half-Heusler NiZnSb by r²SCAN -> G 41 GPa, Young's modulus of elasticity 110 GPa
Cu₂IBr (P4̄m2) by r2SCAN+rVV10 -> ρ_calc 5.67 g/cm3, decomposition energy (negative if stable) 47 meV atom⁻¹, cohesive energy 3.03 eV per atom
Li₂SiN₂ (P3̄m1) by r²SCAN -> calculated E_gap 3.4 eV
MoN (molybdenum mononitride) (P6₃/mmc) by a learned potential, which relaxed it where DFT didn't -> MLFF-relaxed volume 9.89 Å³ per atom, MLFF formation energy at the MLFF-optimized geometry -0.202 eV per atom, energy above hull after MLIP-only relaxation 246 meV atom⁻¹
RbGaH₂ (Cmcm) by an optimally tuned hybrid with spin-orbit coupling -> calculated E_gap 2.1 eV
β-sodium metagallate by PBE -> cell volume per atom 14 Å³ per atom [lab value: volume = 13.12 Å³/atom (diffraction)]
Sr₂Cu₃O₅ (Cmmm) by r2SCAN+rVV10 -> cell volume per atom 13 Å³ per atom
Lu₂Ni₁₄Si₃ (R3̄m) by r²SCAN -> net magnetization 0.0 μB/atom
BaSeO₃ (barium selenite) (P2₁/c) by PBE -> formation enthalpy -1.9 eV per atom [lab value: BaSeO3 (P21/m): formation enthalpy = -1040.6 kJ/mol (single crystal, 298 K)]
Cs₄OI₂ (I4/mmm) by PBE -> cell volume per atom 49 Å³ per atom
CoSbS (cobalt sulfoantimonide) (P2₁3) by r²SCAN -> ρ_calc 7.12 g/cm3, decomposition energy (negative if stable) 21 meV atom⁻¹, cohesive energy 3.76 eV per atom [lab value: density = 7.08 g/cm³ (ullmannite type, high-pressure modification, 298 K, X-ray density)]
BaTl₄SnPo₄ (R3̄m) by r2SCAN+rVV10 -> G 10 GPa, Young's modulus of elasticity 27 GPa
ScCrO₂(OH)₂ (Cc) by r²SCAN (remark: the magnetic order is undecided) -> net magnetization 0.4 μB/atom
L12-ordered CoPd₃ by PBE -> ρ_calc 10.88 g/cm3, cohesive energy 3.99 eV per atom, density of states at the Fermi level 1.61 per eV per atom
TiFeCoGa (F-43m) by r²SCAN -> K_0 214 GPa
Hg₃InBr₃Cl₃ (R3̄) by r2SCAN+rVV10 -> calculated E_gap 2.1 eV
RbTlTe₂ (I4/mcm) by r2SCAN+rVV10 -> formation enthalpy -0.7 eV per atom
LiTaN₂ (Pnma) by r²SCAN -> formation enthalpy -1.3 eV per atom
Pb2InBr3Cl2 (I4cm) by HSE06 -> calculated direct band gap 3.41 eV
KCr₃S₅ (C2/m) by PBE -> ρ_calc 3.46 g/cm3, decomposition energy (negative if stable) 19 meV atom⁻¹, cohesive energy 4.02 eV per atom
KLaF4 (P-6) by HSE06 -> calculated E_gap 9.3 eV
RbCu₂TaSe₄ (Ama2) by r²SCAN -> cell volume per atom 27 Å³ per atom [lab value: volume = 26.66 Å³/atom (diffraction)]
AgAuF₈ (P1̄) by PBE -> formation enthalpy -0.9 eV per atom
Ti₄TaP₅ (P6̄m2) by r²SCAN -> formation enthalpy -1.3 eV per atom